CdTlSb (Pnma): calculated and measured properties

Volume. In the lab it is 28.34 Å³/atom (diffraction). Calculations give 30.41 Å³/atom with SevenNet-0 (machine-learned potential), 29.46 Å³/atom with r2SCAN, 29.18 Å³/atom with r²SCAN+SOC and 28.68 Å³/atom with r²SCAN+rVV10.